Simulation summary

Compound	Symmetry	Case	Functional	Remark	Mean atomic volume [Å³ per atom]	measured
Cr6CoRh	Pm-3	superlattice with a 1 + 1 repeat	r2SCAN meta-GGA	-	11.7	-
anatase-type SnO2	I41/amd	-	DFT-LDA	-	13.2	SnO2 (P42/mnm): volume = 11.97 Å³/atom (diffraction)
FeWP2	P63/mmc	-	DFT (PBEsol)	-	12.9	-
Cu5Pt5InPb	Pmm2	2 + 2 superlattice	MACE-MPA-0 (machine-learned potential)	-	15.4	-
ordered Sr2Ag2As0.5P0.5Bi	P3m1	superlattice with a 1 + 1 repeat	DFT (PBEsol)	-	26.3	-
Pt10SnPb	Pmma	2 + 2 superlattice	DFT (PBEsol)	-	16.0	-
NbCo2	Fd-3m	-	DFT (PBEsol)	-	12.2	volume = 12.95 Å³/atom (diffraction)
MnCoPt2	P4/mmm	-	r2SCAN meta-GGA	not the ground state; doubtful	14.2	-
Mo2AsP	Pmm2	3 + 3 superlattice	MACE-MPA-0 (machine-learned potential)	-	15.1	-
Pb3SnSe2S2	Pmm2	superlattice with a 1 + 1 repeat	PET-OMAD-S (machine-learned potential)	doubtful	26.6	-
Zr2SnPt	C2/m	superlattice with a 2 + 2 repeat	MACE-MPA-0 (machine-learned potential)	-	21.4	-
LiLa2AuO2TeS	Pmm2	superlattice with a 1 + 1 repeat	DFT (PBEsol)	-	19.1	-
ordered InSb0.5As0.5	P4/mmm	superlattice with a 1 + 1 repeat	TPSS	-	26.0	-
Zr4MnFeZn2	P4/mmm	superlattice with a 1 + 1 repeat	MS1	-	17.1	-
TlInSb4	P6/mmm	2 + 2 superlattice	PET-MAD-S 1.6 (machine-learned potential)	-	28.1	-
TaFeNi2	P4/mmm	-	DFT (PBEsol)	-	11.8	-
MnFePtNi3	Pmmm	superlattice with a 2 + 2 repeat	PET-OMat-S (machine-learned potential)	-	12.3	-
TiNiPt2AlGa	Pmm2	superlattice with a 1 + 1 repeat	PET-OMat-S (machine-learned potential)	-	14.5	-
LaScAl2O6	P4/mmm	2 + 2 superlattice	DFT (PBEsol)	-	10.1	-
cubic BaZrO3	Pm-3m	-	rigid-ion Morse (force field)	-	14.8	volume = 14.73 Å³/atom (diffraction)
Ti2Al3Pt3	R-3m	superlattice with a 1 + 1 repeat	PET-OMat-S (machine-learned potential)	-	15.4	-
TaNiPt	Amm2	superlattice with a 1 + 1 repeat	DFT (PBEsol)	-	14.5	-
rutile-type CoF2	-	-	PET-OMat-S (machine-learned potential)	-	12.1	volume = 11.69 Å³/atom (diffraction)
BaPtInGe2	I4mm	-	HSE06 hybrid DFT	-	23.4	-
KNaNbCl2Br4	C2/m	superlattice with a 2 + 2 repeat	DFT (PBEsol)	-	28.3	-
U2CuNiP4	P-4m2	1 + 1 superlattice	DFT (PBEsol)	-	15.6	-
ordered Zr2Te0.25Se0.5S0.25	P2/m	superlattice with a 2 + 2 repeat	DFT (PBEsol)	-	21.4	-
ordered KAl0.5In0.5Sb	P21/m	superlattice with a 4 + 4 repeat	HSE06 hybrid DFT	-	34.9	-
CuHg2GaSe2S2	Fmm2	1 + 1 superlattice	DFT (PBEsol)	-	23.5	-
LiCo2Si	Fm-3m	-	DFT-LDA	-	9.6	-
ordered In0.5Ga0.25Al0.25Sb0.5As0.5	Cm	superlattice with a 2 + 2 repeat	PET-OMAD-S (machine-learned potential)	-	28.4	-
ordered GeHf0.5Zr0.5O3	Pm	superlattice with a 1 + 1 repeat	DFT (PBEsol)	-	14.0	-